{"compound": "L12 Cu3Au", "method": "DFT-r2SCAN", "bulk modulus [GPa]": 161, "measured": "bulk modulus 152 GPa"}
{"compound": "alpha-BeH2", "space_group": "Ibam", "method": "r2SCAN, Reuss's bound, as under hydrostatic pressure", "bulk modulus [GPa]": 25}
{"compound": "alpha-CuInSe2", "method": "PBE0", "bulk modulus [GPa]": 58, "measured": "bulk modulus 53.6 GPa (chalcopyrite)"}
{"compound": "rock-salt RbCl", "space_group": "Fm-3m", "method": "vdW-DF-cx", "bulk modulus [GPa]": 15, "measured": "bulk modulus 16 GPa (polycrystal, 298 K)"}
{"compound": "wurtzite BeO", "space_group": "P63mc", "method": "rVV10", "bulk modulus [GPa]": 210, "measured": "bulk modulus 220.1 GPa (wurtzite)"}
{"compound": "YAl2", "space_group": "Fd-3m", "method": "vdW-DF2", "bulk modulus [GPa]": 76, "measured": "bulk modulus 80 GPa"}
{"compound": "Ca1 F2", "space_group": "Fm-3m", "method": "rVV10", "bulk modulus [GPa]": 87, "measured": "bulk modulus 82.74 GPa"}
{"compound": "rhombohedral Bi", "space_group": "R-3m", "method": "rVV10, Reuss's bound, as under hydrostatic pressure", "bulk modulus [GPa]": 32, "measured": "bulk modulus 31.3 GPa (cast)"}
{"compound": "chalcopyrite ZnSiP2", "space_group": "I-42d", "method": "BLYP", "bulk modulus [GPa]": 72, "measured": "bulk modulus 97.5 GPa (powder)"}
{"compound": "rutile MgF2", "space_group": "P4_2/mnm", "method": "DFT-PBE", "bulk modulus [GPa]": 91, "measured": "bulk modulus 101.9 GPa (adiabatic)"}
{"compound": "ilmenite MgTiO3", "method": "PBE+D3", "bulk modulus [GPa]": 170, "measured": "bulk modulus 161 GPa (single crystal, high-pressure single-crystal X-ray diffraction)"}
{"compound": "zinc-blende CdTe", "space_group": "F-43m", "method": "PET-MAD, Reuss's bound at 300 K, on a structure that the potential relaxed and DFT didn't", "bulk modulus [GPa]": 36, "measured": "bulk modulus 42 GPa (zincblende, powder, high-pressure XRD)"}